Simulation summary

rhombohedral LiBa₃VO₆ in R3̄c was studied in DFT-r2SCAN, where its magnetic moment equals 0.00 μ_B/atom.
Within DFT-PBEsol, hexagonal iron palladium in P6₃/mmc is found to have a magnetic moment of 1.57 μ_B/atom. In experiments on Fe0.5Pd0.5 (alloy, Fm-3m), the saturation moment per atom is 1.586 μB.
Cd3MnTe4 in Pmm2 (+1.5% biaxial strain in the (001) plane) was studied in DFT-PBEsol, where its magnetic moment equals 0.00 μ_B/atom.
trigonal RhCo in P3̄m1 was studied in DFT-PBEsol, where its magnetic moment equals 0.00 μ_B/atom.